First-principles data

When TlIn2F7 [C2/m] is calculated with r²SCAN+rVV10, harmonic, the softest optical mode frequency at the Γ point (r2SCAN, negative for an unstable mode) is 27 cm-1, the highest optical phonon frequency at the Gamma point calculated with r2SCAN without LO/TO splitting is 560 cm-1, the minimum r2SCAN phonon frequency at cell-doubling zone-boundary points (negative if imaginary) is 20 cm-1, the frequency of the most unstable phonon mode from r2SCAN (negative, or 0 if all modes are stable) is 0 cm-1, the highest frequency in the r²SCAN phonon dispersion is 579 cm-1 and the mean phonon wavenumber at the r²SCAN level is 237 cm-1.

When Ba2Sc8Ni7Sb8S2 [P-4m2] is calculated with r²SCAN, harmonic, the softest optical mode frequency at the Γ point (r2SCAN, negative for an unstable mode) is 27 cm-1, the highest optical phonon frequency at the Gamma point calculated with r2SCAN without LO/TO splitting is 264 cm-1, the minimum r2SCAN phonon frequency at cell-doubling zone-boundary points (negative if imaginary) is 11 cm-1, the frequency of the most unstable phonon mode from r2SCAN (negative, or 0 if all modes are stable) is 0 cm-1, the highest frequency in the r²SCAN phonon dispersion is 267 cm-1 and the mean phonon wavenumber at the r²SCAN level is 171 cm-1.

We ran r²SCAN, harmonic on CaTi4Sn3O12 [Pmmn] and found that its softest optical mode frequency at the Γ point (r2SCAN, negative for an unstable mode) is 49 cm-1, its highest optical phonon frequency at the Gamma point calculated with r2SCAN without LO/TO splitting is 835 cm-1, its minimum r2SCAN phonon frequency at cell-doubling zone-boundary points (negative if imaginary) is 31 cm-1, its frequency of the most unstable phonon mode from r2SCAN (negative, or 0 if all modes are stable) is 0 cm-1, its highest frequency in the r²SCAN phonon dispersion is 855 cm-1 and its mean phonon wavenumber at the r²SCAN level is 336 cm-1.

As measured, CaO (Fm-3m) has a highest zone-centre phonon of 311 cm⁻¹. We ran r²SCAN, harmonic on CaO [Pm-3m] (at: M) and found that its softest optical mode frequency at the Γ point (r2SCAN, negative for an unstable mode) is 153 cm-1, its highest optical phonon frequency at the Gamma point calculated with r2SCAN without LO/TO splitting is 153 cm-1, its minimum r2SCAN phonon frequency at cell-doubling zone-boundary points (negative if imaginary) is -128 cm-1, its frequency of the most unstable phonon mode from r2SCAN (negative, or 0 if all modes are stable) is -128 cm-1, its highest frequency in the r²SCAN phonon dispersion is 540 cm-1 and its lowest phonon frequency at the M point (r2SCAN, negative if imaginary) is -128 cm-1.

When Ca2HfTiO6 [P2_1/c] is calculated with r²SCAN, harmonic, the softest optical mode frequency at the Γ point (r2SCAN, negative for an unstable mode) is 95 cm-1, the highest optical phonon frequency at the Gamma point calculated with r2SCAN without LO/TO splitting is 802 cm-1, the minimum r2SCAN phonon frequency at cell-doubling zone-boundary points (negative if imaginary) is 74 cm-1, the frequency of the most unstable phonon mode from r2SCAN (negative, or 0 if all modes are stable) is 0 cm-1, the highest frequency in the r²SCAN phonon dispersion is 802 cm-1 and the mean phonon wavenumber at the r²SCAN level is 335 cm-1.

When Hf4AsN4Te [P2/m] is calculated with r²SCAN, harmonic, the softest optical mode frequency at the Γ point (r2SCAN, negative for an unstable mode) is 94 cm-1, the highest optical phonon frequency at the Gamma point calculated with r2SCAN without LO/TO splitting is 706 cm-1, the minimum r2SCAN phonon frequency at cell-doubling zone-boundary points (negative if imaginary) is 44 cm-1, the frequency of the most unstable phonon mode from r2SCAN (negative, or 0 if all modes are stable) is 0 cm-1, the highest frequency in the r²SCAN phonon dispersion is 715 cm-1 and the mean phonon wavenumber at the r²SCAN level is 299 cm-1.

When LiSn2Te3 [P4/mmm] is calculated with r²SCAN+rVV10, harmonic, the softest optical mode frequency at the Γ point (r2SCAN, negative for an unstable mode) is -21 cm-1, the highest optical phonon frequency at the Gamma point calculated with r2SCAN without LO/TO splitting is 240 cm-1, the minimum r2SCAN phonon frequency at cell-doubling zone-boundary points (negative if imaginary) is -21 cm-1, the frequency of the most unstable phonon mode from r2SCAN (negative, or 0 if all modes are stable) is -21 cm-1 and the highest frequency in the r²SCAN phonon dispersion is 247 cm-1.

When ZrGaSi [Cmcm] is calculated with r²SCAN, harmonic, the softest optical mode frequency at the Γ point (r2SCAN, negative for an unstable mode) is 40 cm-1, the highest optical phonon frequency at the Gamma point calculated with r2SCAN without LO/TO splitting is 398 cm-1, the minimum r2SCAN phonon frequency at cell-doubling zone-boundary points (negative if imaginary) is 21 cm-1, the frequency of the most unstable phonon mode from r2SCAN (negative, or 0 if all modes are stable) is 0 cm-1, the highest frequency in the r²SCAN phonon dispersion is 408 cm-1 and the mean phonon wavenumber at the r²SCAN level is 205 cm-1.